compound, symmetry, case, functional, remark, result, experiment
Fe2IrNi2, R-3m, -, PBEsol, not the ground state, density of states within about 0.2 eV of the Fermi energy 1.141 states/eV per atom; spin polarization near E_F -16.01 %; largest on-site spin moment 2.319 μB, -
CaMnAsBi, I4/mmm, biaxially strained by +4.5% in the (001) plane, PBEsol, -, magnetic moment per atom 0.0 μB/atom, -
PbCd3Se2Te2, Cm, -, PBE, -, computed E_g^dir 1.296 eV, -
GdMn2Sb2, P-3m1, -, r²SCAN, -, DOS(E_F) 0.544 states/eV per atom; spin polarization near E_F -84.88 %; largest on-site spin moment 6.824 μB, -
ordered Mg0.5Zn0.5Sc2O4, F-43m, uniaxially strained by -2.4% along [001], r²SCAN, -, ρ 3.965 g/cm3; average distance from each atom to its closest neighbor 2.041 Å; shortest Sc–X distance (X in the first shell) 2.095 Å; maximum first-shell bond length around scandium 2.124 Å; average transverse strain 0.813 %, -
ordered Ta0.5Nb0.5WSe4, Pmm2, biaxially strained by -3.6% in the (010) plane, PBE+D3(BJ), -, density of states within about 0.4 eV of the Fermi energy 0.430 states/eV per atom; E_strained − E_unstrained 39.06 meV atom⁻¹; average of the two in-plane principal stresses (tension taken as positive) -8.737 GPa, -
gray tin (Sn), -, -, rev-vdW-DF2, -, volume 37 Å^3/atom, volume 34.19 Å³/atom (diffraction)
NbMoS2Se2, P-6m2, biaxially strained by -1.5% in the (0001) plane, GFN1-xTB (tight binding), -, volume 17 Å^3/atom, -
In4AlP5, Imm2, -0.8% biaxial strain in the (100) plane, rVV10, -, m_e* 0.07 m_e, -
Zr4Al3C6, P6_3/mmc, uniaxially strained by +2% along [11-20], r²SCAN, -, average transverse strain -0.400 %, -
ScTaV2Re2, Imm2, -, PBEsol, -, formation energy -0.3 eV/atom, -
SnCSi, P3m1, -, PBE, -, density of states within about 0.4 eV of the Fermi energy 0.277 states/eV per atom, -
ordered CdS0.4Se0.4Te0.2, I-4m2, -, PBEsol, -, volume 28 Å^3/atom, -
PbSiO3, Pm-3m, biaxially strained by +0.8% in the (111) plane, PBE+D3(BJ), -, mean clamped-ion dielectric constant 5.889; static refractive index n(0) averaged over directions 2.427; linear birefringence (e-ray index minus o-ray index) 0.001, "unstrained PbSiO3 (alamosite, P2/c): size of the birefringence 0.021 (single crystal, at 589 nm); unstrained PbSiO3 (monoclinic): refractive index 1.961 (at 589 nm, single value)"
ordered Hg0.8Cd0.2Se0.2Te0.8, R3m, -, PET-OMAD-S (machine-learned potential), -, lowest optical-branch frequency at the BZ center (negative for an imaginary mode) 14.10 1/cm, -
PtCu3, C2/m, -, EAM (force field), -, volume 12 Å^3/atom, -
Mg2AuAg, Fm-3m, -, PBEsol, -, density of states within about 0.2 eV of the Fermi energy 0.266 states/eV per atom; average Fermi velocity 12.77 10⁵ m/s, -
TiF3, Pm-3m, -, LDA, doubtful: the cell isn't fully relaxed, magnetic moment per atom 0.2 μB/atom, -
SnSSe, -, 2D form, PET-MAD-S 1.6 (machine-learned potential), -, lowest optical-branch frequency at the BZ center (negative for an imaginary mode) 68.00 1/cm, -
rock-salt HfC, Fm-3m, -, PBE, -, bulk modulus B 241 GPa, bulk modulus 241 GPa (298 K)
Ti2Ru3RhAl2, P4/mmm, biaxially strained by +1% in the (001) plane, r²SCAN, -, density of states within about 0.2 eV of the Fermi energy 0.322 states/eV per atom; E_strained − E_unstrained 3.404 meV atom⁻¹; average of the two in-plane principal stresses (tension taken as positive) 4.347 GPa, -
4H-SiC, -, biaxially strained by -2.4% in the (0001) plane, GFN1-xTB (tight binding), -, m_h* (harmonic average over directions) 1.040 m_e; E_strained − E_unstrained 20.84 meV atom⁻¹; average of the two in-plane principal stresses (tension taken as positive) -12.76 GPa, "unstrained SiC (4H, P63mc): hole mass 1 m_e (300 K)"
Mg2MnOsO6, P2_1/c, -, PBE+U, -, formation energy -2.2 eV/atom, -
PbI2, -, 2D form, r²SCAN, -, E_vac − E_VBM 6.7 eV, -
γ-TiCu, -, uniaxially strained by +0.8% along [100], EAM (force field), -, "E_strained − E_unstrained 0.017 meV atom⁻¹; uniaxial stress (+ tensile, − compressive) 0.119 GPa", -
ordered LiTa0.5Nb0.5O3, C2, biaxially strained by +2% in the (100) plane, PBEsol, -, E_strained − E_unstrained 3.311 meV atom⁻¹; average of the two in-plane principal stresses (tension taken as positive) 2.612 GPa, -
ordered W0.5Mo0.5SSe, P-6m2, "(0001) plane strained biaxially by -3.6%, remaining dimensions unchanged", PBE, -, computed VBM–CBM gap 0.9 eV, "W0.5Mo0.5SSe (alloy, P63/mmc): optical gap 1.74 eV (nanostructure, UV-Vis absorbance)"
chalcopyrite ZnSiAs2, I-42d, -1% biaxial strain in the (100) plane, HSE06@PBE, -, computed VBM–CBM gap 1.7 eV, "unstrained ZnSiAs2 (chalcopyrite, I-42d): band gap 1.7 eV (298 K)"
Er2NiAs2, P6_3/mmc, -, PBE, -, formation energy -1.2 eV/atom, -
antiperovskite Sc3InC, Pm-3m, -, PBEsol, -, volume 18 Å^3/atom, -
AgAl3, P-6m2, -, PBEsol, -, density of states within about 0.2 eV of the Fermi energy 0.321 states/eV per atom; average Fermi velocity 10.69 10⁵ m/s, -
TiGe2O6, C222, using the SnGe2O6 cell parameters, PBE, -, average distance from each atom to its closest neighbor 1.775 Å; avg. NN distance at the Ti site (4 neighbors) 1.826 Å, -